DFT results

Compound  Symmetry  Functional  Result  experimental value
ilmenite NaSbO3  R-3  HSE06  formation energy -1.6 eV per atom  -
Rb2AgCuF6  Fm-3m, #225  r²SCAN  magnetisation 0.00 T; lead of parallel spins over the best other order -51.9 meV per magnetic atom  -
Cs2KCrCl5  I4/mcm, #140  PBE  volume 36 Å³ per atom  -
MnNiSb  P6_3mc, #186  r²SCAN  volume 17 Å³ per atom  MnNiSb (F-43m): volume = 17.16 Å³/atom (diffraction)
LuRu3SiB  P6/mmm, #191  r²SCAN  formation energy -0.6 eV per atom  -
Ni3MnFe2O8  Cm, #8  r²SCAN  density 5.53 g/cm³; energy above competing phases 59 meV/atom; cohesive energy 5.05 eV/atom  -
TaHS2  Cm, #8  r2SCAN+D3  formation energy -1.0 eV per atom  -
LiNbF6  R-3  r²SCAN  shear modulus 19 GPa; Young's modulus 37 GPa  -
Ba2CoFeO6  R-3m, #166  r2SCAN+U  volume 13 Å³ per atom  -
MgV2O3  P6_3/mmc, #194  r2SCAN+U  largest atomic moment 2.16 μB; magnetisation 0.00 T; lead of parallel spins over the best other order -374 meV per magnetic atom  -
K3Na3Tl2Br8  R-3m, #166  r2SCAN+rVV10  share of Tl s in the valence edge 40 %  -
LaPt2  P6/mmm, #191  r²SCAN  density 12.74 g/cm³; energy above competing phases 80 meV/atom; cohesive energy 6.18 eV/atom; states at Fermi level 1.06 per eV per atom  -